Calculated properties

According to DFT (PBEsol), TaPdZn2 (P4/mmm) has an elastic-constant Debye temperature T_D of 288.3 K. At the DFT (PBEsol) level, BaLiAs (P-6m2, #187) shows a shear modulus (VRH average) of 24.53 GPa, a VRH Young's modulus of 60.41 GPa, an elastic stiffness constant C11 of 78.24 GPa, an elastic stiffness constant C12 of 22.47 GPa and an elastic stiffness constant C13 of 13.97 GPa. At the HSE06 hybrid DFT level, InBa3O (Pm-3m, #221) (biaxially strained by +3% in the (001) plane) shows a near-Fermi-level density of states (DOS, window half-width ≈ 0.2 eV) of 0.783 states/eV per atom. At the r2SCAN meta-GGA level, Zn3MgTe4 (Amm2, #38) shows a static dielectric constant ε_0 of 9.8. At the r2SCAN meta-GGA level, GaPtV (F-43m, #216) (cell parameters taken from TaPtGa) shows a calculated minimum direct band gap of 0.564 eV. At the r2SCAN meta-GGA level, wurtzite cadmium sulphide (uniaxial strain ε = -2.25% along [1-100]) shows a total energy per atom referenced to zero strain of 1.899 meV atom⁻¹ and a uniaxial stress σ (positive in tension) of -1.032 GPa. At the r2SCAN meta-GGA level, Al4InSb5 (Imm2, #44) (biaxially strained by +1.5% in the (001) plane) shows a V/N of 31.0 Å³ per atom. At the GW (G₀W₀@r2SCAN) level, Rh4S3OCl4 (P3m1, #156) shows a calculated minimum direct band gap of 1.905 eV. At the HSE06 hybrid DFT level, LiRbSe (P4/nmm, #129) shows a calculated minimum direct band gap of 3.505 eV. According to r2SCAN meta-GGA, PdKCsSi2 (P-6m2, #187) (remark: without LO-TO splitting) has a highest-frequency Γ mode without LO–TO splitting of 658 cm⁻¹. At the r2SCAN+D3(BJ)-ATM level, β-germanium(IV) nitride shows a lowest optical phonon frequency at Γ (imaginary shown as negative) of 112.6 cm⁻¹, a mean clamped-ion dielectric constant of 4.753, a n_avg (long-wavelength limit, mean over directions) of 2.180 and an optical birefringence (extraordinary minus ordinary) of 0.032. In experiments on Ge3N4 (Fd-3m), the refractive index is 2.4 (Brillouin scattering combined with laser ultrasonics). According to r2SCAN meta-GGA, Hf4CN3 (Pmmm, #47) has a V/N of 11.8 Å³ per atom. According to r2SCAN+D3(BJ), In2SeS (Pmn21, #31) has a V/N of 25.2 Å³ per atom. At the PBEsol+DMFT level, Co2CaSiSb (I4mm, #107) (biaxially strained by -2.4% in the (001) plane) shows a max. long-lived d moment (PM state) of 0.137 μ_B, an instantaneous d-shell moment (maximum over sites) of 1.360 μ_B and a m*/m_band of 1.297. According to MACE-MPA-0 (machine-learned potential), MnPt (platinum manganese) (Pmma, #51) (remark: not the ground state) has a lowest optical phonon frequency at Γ (imaginary shown as negative) of 56.47 cm⁻¹. According to WC, BiCaAsO6 (P312, #149) (+1% (11-20) biaxial strain, out-of-plane dimension fixed) has a calculated minimum direct band gap of 1.906 eV.